First-principles data

According to PBEsol, NpSc6O12 (No. 148) has a cell volume per atom of 11.6 Å^3/atom.

According to r²SCAN, Cu4RbAs2 (No. 166) (ISPIN = 1) has a bulk modulus of 61 GPa.

At the r2SCAN+rVV10 level, Pb(OH)2 (lead hydroxide) (No. 41) shows a formation enthalpy of -1.08 eV per atom. Experiment gives Pb(OH)2 (phase not stated) a formation enthalpy of -515.9 kJ/mol (298 K, precipitated).

At the HSEsol level, MgCs2Br4 (No. 11) shows a magnetic moment of 0.00 Bohr magnetons per atom.

According to r2SCAN+rVV10, SnCa2I6 (No. 164) has a magnetic moment of 0.00 Bohr magnetons per atom.

According to r²SCAN, V5LiO8 (No. 53) has a magnetic moment of 0.00 Bohr magnetons per atom.

According to PBE, PtPdCr (No. 99) has a highest magnetic moment on any atom of 2.63 Bohr magnetons, a saturation magnetization of 0.00 T, an abs(P(E_F)) of 0.0 % and a FM stabilisation energy against the most favourable competing order of -378 meV per magnetic atom.

According to r²SCAN, Mo2KBr5F2 (No. 5) has a calculated density of 4.24 g/cm^3, an energy above the convex hull of competing phases of 91 meV/atom and a cohesive energy per atom of 3.49 eV per atom.

According to r²SCAN, BaFe2SeS3 (Cm) has a highest magnetic moment on any atom of 3.18 Bohr magnetons and a saturation magnetization of 0.00 T.

According to r²SCAN, Li4FeN2 (lithium nitridoferrate(II)) (No. 2) has a highest magnetic moment on any atom of 2.24 Bohr magnetons and a saturation magnetization of 0.00 T.

According to r²SCAN, RhAlS3 (No. 161) has a calculated band-gap energy of 0.94 eV.

According to PBE, L12 RhMn3 has a cell volume per atom of 12.5 Å^3/atom.

At the r2SCAN+U level, CrInF3 (No. 140) shows a calculated density of 4.84 g/cm^3 and an energy above the convex hull of competing phases of 129 meV/atom.

According to r2SCAN+U, Fe3O4 (Imma) has a cell volume per atom of 10.8 Å^3/atom. In the lab, Fe3O4 (Fd-3m) shows a volume of 10.50 Å³/atom (diffraction).

According to r2SCAN+rVV10, Cu2MnTe2 (C2/m) has a formation enthalpy of -0.23 eV per atom.

According to r2SCAN+rVV10, ZnAcNS (No. 186) has a magnetic moment of 0.00 Bohr magnetons per atom.